An Au dopant on a Cu site (site 3 of 4) in MgY3Cu8 in Cm (substituted fraction x = 1/24) was studied in HSE06, where its electronic density of states near the Fermi level (within about 0.4 eV) equals 0.470 states/eV per atom. Within LDA, Zr4C2PSe in P-6m2 is found to have an electronic density of states near the Fermi level (within about 0.4 eV) of 0.366 states/eV per atom. L21 Co2FeAl was studied in r²SCAN, where its electronic density of states near the Fermi level (within about 0.4 eV) equals 0.342 states/eV per atom, its DOS spin polarization near E_F equals 9.44 % and its maximum local spin moment equals 2.906 Bohr magnetons. Measurements on CoFe0.5Al0.5 (Pm-3m) find an ordered moment of 2.68 μB (film, 10 nm, for Fe, 300 K, XMCD sum rules). A Co dopant on an Ir site in Ca4Ir in Pm-3m (substituted fraction x = 1/8) was studied in HISS, where its electronic density of states near the Fermi level (within about 0.4 eV) equals 0.497 states/eV per atom. YbCoIn5 in P4/mmm was studied in HSE03 (remark: doubtful), where its electronic density of states near the Fermi level (within about 0.4 eV) equals 0.385 states/eV per atom. Ca2IrPd3Ga4 in C222 was studied in HSE06, where its electronic density of states near the Fermi level (within about 0.4 eV) equals 0.337 states/eV per atom. A neutral N interstitial in Pd3NiCu2 in P4/mmm (24-atom cell) was studied in LDA, where its electronic density of states near the Fermi level (within about 0.4 eV) equals 0.861 states/eV per atom, its DOS spin polarization near E_F equals -22.11 %, its total magnetic moment per cell equals 2.072 Bohr magnetons and its maximum local spin moment equals 0.704 Bohr magnetons. Within r²SCAN, neutral Ge on the Se site in La5GeSe4 in I4/m (calculated in a cell of 30 atoms) is found to have an electronic density of states near the Fermi level (within about 0.4 eV) of 0.417 states/eV per atom. Neutral Al on the Ti site (3-fold site) in Ti2MoAlC2 in P63mc (calculated in a cell of 48 atoms) was studied in rev-vdW-DF2, where its electronic density of states near the Fermi level (within about 0.4 eV) equals 0.349 states/eV per atom. A neutral O interstitial in PtPd5Ag4 in P4/mmm (40-atom cell) was studied in SCAN+rVV10, where its electronic density of states near the Fermi level (within about 0.4 eV) equals 0.756 states/eV per atom. Within HSE06, Zr5Ge3O in P-31m is found to have an electronic density of states near the Fermi level (within about 0.4 eV) of 0.337 states/eV per atom. Within PBEsol, a Bi dopant on a Se site (site 1 of 3) in Cu3SbSe4 in Pmn21 (substituted fraction x = 1/16) is found to have an electronic density of states near the Fermi level (within about 0.4 eV) of 0.427 states/eV per atom.